1. δ-gallium selenide (space group P63mc, #186): rev-vdW-DF2 direction-averaged hole mass m_h (harmonic mean) 0.191 m₀ [lab value: GaSe (P63mc): hole mass 2.16 m_e (film, 1 layer, in the basal plane, room-temperature ARPES)]
2. ordered AlTe0.25Se0.5S0.25, freestanding sheet: GGA-PBEsol (remark: doubtful) valence band maximum below the vacuum level 5.32 eV
3. Au2MnLa (space group P4/mmm, #123): r²SCAN (remark: doubtful: it includes the strain energy of another functional's geometry) ΔH_f -0.55 eV atom⁻¹
4. zinc oxide (space group P42/mmc, #131): LDA (remark: doubtful) N(E) within ~0.2 eV of E_F 0.023 states/eV per atom
5. ordered GeHf0.5Zr0.5O3 (space group R3m, #160): GGA-PBEsol volume per atom 14.0 Å³/atom
6. Pb5C4Ge (space group R3m), at 3 GPa: LDA volume per atom 19.5 Å³/atom
7. TaPb2ScO6 (space group Pmm2, #25), (001) in-plane biaxial strain of +2%: GGA-PBEsol volume per atom 13.9 Å³/atom
8. willemite-II silicon nitride (space group I-43d, #220), under uniaxial strain of +3% in the [001] direction: GGA-PBE density 3.379 g/cm^3, avg. NN distance r_NN 1.758 Å, shortest bond length from N to its first coordination sphere 1.757 Å, longest N bond length in the first coordination shell 1.765 Å, mean transverse normal strain -1.024 % [lab value: unstrained Si3N4 (phase not stated): density 3.18 g/cm³ (ceramic, >99% pure)]
9. Sn2SiC (space group P-6m2, #187): r2SCAN+rVV10 N(E) within ~0.2 eV of E_F 0.359 states/eV per atom, ⟨v_F⟩ 3.861 10⁵ m/s
10. indium phosphide, (001) in-plane biaxial strain of -2%: GFN1-xTB (tight binding) energy relative to the unstrained structure 5.317 meV atom⁻¹, mean biaxial stress (tension positive) -1.624 GPa
11. NbTa2Hf2C5 (space group R-3m, #166): SevenNet-l3i5 (machine-learned potential) Hill shear modulus 165.6 GPa, VRH-averaged elastic modulus E 415.0 GPa, second-order elastic constant C11 487.2 GPa, second-order elastic constant C12 157.9 GPa, second-order elastic constant C13 190.1 GPa, second-order elastic constant C33 470.0 GPa
12. Ag3Co3Sb2 (space group P4mm, #99): GGA-PBEsol a 3.957 Å, c-axis length 7.975 Å, density 9.893 g/cm^3, avg. NN distance r_NN 2.630 Å
13. Y2La4O9 (space group R3, #146), (0001) in-plane biaxial strain of +1%: GGA-PBEsol (remark: without LO-TO splitting) top zone-centre optical mode 532 cm⁻¹
14. SnCeSr2O6 (space group P4/mmm, #123): GGA-PBEsol volume per atom 15.1 Å³/atom
15. beryllium bromide (space group Ibam, #72), under uniaxial strain of -3% in the [001] direction: revPBE+D3(BJ) computed E_g (direct) 5.829 eV
16. silver arsenide (space group Pmm2, #25): GGA-PBEsol lowest ω_opt(Γ) (< 0 if imaginary) 57.62 cm⁻¹
17. ordered Ga0.5Al0.5P0.875As0.125 (space group P3m1, #156), uniaxially strained by +1% along [0001], zero transverse strain: GLLB-SC CBM effective mass 0.33 m₀
18. Co4GeSi3 (space group P21), +3.6% uniaxial strain along [010], other dimensions held: SevenNet-l3i5 (machine-learned potential) energy relative to the unstrained structure 12.46 meV atom⁻¹, tension-positive uniaxial stress 8.972 GPa
19. SnSb2O6 (space group R3, #146), under uniaxial strain of +1.5% in the [11-20] direction: LDA (remark: doubtful) direction-averaged hole mass m_h (harmonic mean) 2.254 m₀
20. gold: GGA-PBEsol volume per atom 17.0 Å³/atom [lab value: volume 16.96 Å³/atom (diffraction)]
21. orthorhombic perovskite rubidium niobate, (001) in-plane biaxial strain of +1%: GGA-PBEsol a 4.024 Å, b 5.852 Å, c-axis length 5.790 Å, density 5.514 g/cm^3, avg. NN distance r_NN 2.083 Å, shortest bond length from Nb to its first coordination sphere 1.867 Å [lab value: RbNbO3 (Amm2): a = 3.991, b = 5.822, c = 5.864 Å (300 K, diffraction, on the paper's own axes)]
22. wurtzite GaN (space group P63mc), -0.5% uniaxial strain along [0001]: GFN1-xTB (tight binding) volume per atom 12.9 Å³/atom [lab value: unstrained GaN (P63mc): volume 11.52 Å³/atom (diffraction)]
23. MoVS4, freestanding sheet, fixed WMoS4 cell: GGA-PBE vacuum work function 5.93 eV
24. wurtzite gallium antimonide, at 1 GPa: r²SCAN computed E_g (direct) 0.453 eV [lab value: GaSb (P63mc): band gap 0.84 eV (nanostructure, monochromated valence EELS onset)]